According to PBEsol, AlAuHg₂Se₄ (I4̄2m) has a formation energy from the elements of -0.32 eV per atom. According to r2SCAN, In₄O₈Si (C2/m) (at 12 GPa) has a lattice parameter a of 12.58 Å, a b lattice parameter of 3.101 Å, a c of 9.701 Å, a D_calc of 6.738 g/cc, an average nearest-neighbor distance ⟨d_NN⟩ of 1.935 Å and a minimum distance from Si to its nearest neighbors of 1.682 Å. According to HSE06, BaIO₆Rh (P312) (at 15 GPa) (remark: doubtful: two programs disagree under PBEsol) has a calculated band-gap energy of 4.07 eV. At the MACE-MPA-0 (machine-learned potential) level, IrLaO₆Sb (P312) (-4.5% biaxial strain in the (0001) plane) shows a strain energy of 35.90 meV/atom and a half-trace of the in-plane stress tensor (compression negative) of -9.310 GPa. According to rVV10, Se₂TaTe₂Zr (P3̄m1) (at 0.5 GPa) has a DOS within ~0.2 eV of E_F of 0.509 states/eV per atom. At the EAM (force field) level, Nb (Im3̄m) (+5.4% shear strain between [110] and [001]) shows a strain energy of 5.383 meV/atom and a shear stress σ_s of 1.906 GPa. At the OFR2 level, MnMoTaV (P4₂/mmc) shows a DOS within ~0.2 eV of E_F of 0.694 states/eV per atom. According to v2-sregTM, AsBiSe (Pnma) has a calculated band-gap energy of 0.00 eV. At the MACE-MPA-0 (machine-learned potential) level, CNb₂Se₂ (R3̄m) (started as R-3m) (remark: doubtful: it includes the strain energy of another functional's geometry) shows a structural energy difference relative to the P3̄m1 form of 1.22 meV/atom. At the PBEsol level, Mn5Al2 (R-3m) (remark: doubtful) shows a D_calc of 6.871 g/cc, an average nearest-neighbor distance ⟨d_NN⟩ of 2.394 Å, a lattice parameter a of 3.991 Å, a c of 17.27 Å and a mean first-shell distance ⟨R⟩ for the Mn site of 2.565 Å. At the r2SCAN level, KLaO₆Ru₂ (C2/m) (remark: doubtful) shows a hole conductivity effective mass (directional harmonic mean) of 3.281 m0. According to MACE-MPA-0 (machine-learned potential), AgAl₄Ni₂ (R3̄m) (remark: without LO-TO splitting) has a maximum zone-center phonon frequency (no LO-TO splitting) of 310 cm^-1. At the MACE-MPA-0 (machine-learned potential) level, MgLa2CoCd (P4/mmm) shows a lowest optical phonon frequency at Γ (imaginary shown as negative) of 37.41 cm^-1. According to EAM (force field), L12 Al₃Ti has a shear modulus (VRH average) of 22.77 GPa, a polycrystalline Young's modulus (Hill) of 59.33 GPa, a stiffness matrix element C11 of 71.35 GPa, a stiffness matrix element C12 of 39.61 GPa, a stiffness matrix element C44 of 29.00 GPa and a ν_VRH of 0.303. Experimentally, Al3Ti (tI8, I4/mmm) has a shear modulus of 93 GPa (polycrystal, average of single-crystal constants). Experimentally, Al3Ti (I4/mmm) has a Young's modulus of 215 GPa and a Poisson's ratio of 0.16 (single crystal). At the PBEsol level, ordered Mg₀.₆Hg₀.₄Se₀.₄Te₀.₆ (Imm2) shows a lowest optical phonon frequency at Γ (imaginary shown as negative) of 19.90 cm^-1. At the PBEsol level, Cu3Ag2Sn (Amm2) (+1.2% uniaxial strain along [100]) shows a V/N of 14.9 Å^3/atom.